Computed values

With SCAN, we obtain for B19 IrW an atomic volume of 14 Å³ per atom. In the lab, it shows a volume of 14.78 Å³/atom (diffraction).

Calculations on Rb2MnI4 (I4/mmm) (-0.75% biaxial strain in the (001) plane) with MACE-MPA-0 (machine-learned potential) yield an atomic volume of 45 Å³ per atom.

Calculations on C (R-3m) with LDA yield an atomic volume of 9 Å³ per atom. In experiments on C (Fd-3m), the volume is 5.67 Å³/atom (323 K, diffraction).

Calculations on FeMn2Ge (No. 123) with vdW-DF-cx yield an atomic volume of 12 Å³ per atom.

With HSE06, we obtain for GaTi3C (No. 63) (uniaxially strained by -2.4% along [001]) an atomic volume of 14 Å³ per atom.

Calculations on AgBa2Sb (No. 160) with PET-OMat-S (machine-learned potential) yield an atomic volume of 46 Å³ per atom.

With PET-MAD-S 1.6 (machine-learned potential), we obtain for Al2ZnHf3 (No. 123) an atomic volume of 18 Å³ per atom.

Calculations on AgLaO (No. 129) with PBEsol yield an atomic volume of 21 Å³ per atom.

With vdW-DF3-opt2, we obtain for Li2ClBr (P-4m2) (at 0.5 GPa) an atomic volume of 22 Å³ per atom.

Calculations on silicon carbide (No. 156) (under biaxial strain of +1.5% in the (11-20) plane) with GFN1-xTB (tight binding) yield an atomic volume of 12 Å³ per atom. In the lab, unstrained SiC (R3m) shows a volume of 10.33 Å³/atom (diffraction).

With r²SCAN+D3(BJ)-ATM+SOC, we obtain for BiCa4Te2Br (No. 139) an atomic volume of 32 Å³ per atom.

With vdW-DF-C09, we obtain for Ti2SSeTe2 (No. 156) an atomic volume of 23 Å³ per atom.

With HSE06, we obtain for MgSrSb (No. 139) an atomic volume of 30 Å³ per atom.

Calculations on MoMnN2 (No. 194) with r2SCAN (remark: not the ground state) yield an atomic volume of 10 Å³ per atom.

Calculations on SnCd (No. 221) with PET-MAD-S 1.6 (machine-learned potential) yield an atomic volume of 25 Å³ per atom.

Calculations on BiSb3Si2O10 (No. 1) with MACE-MPA-0+D3(BJ) (machine-learned potential) yield an atomic volume of 14 Å³ per atom.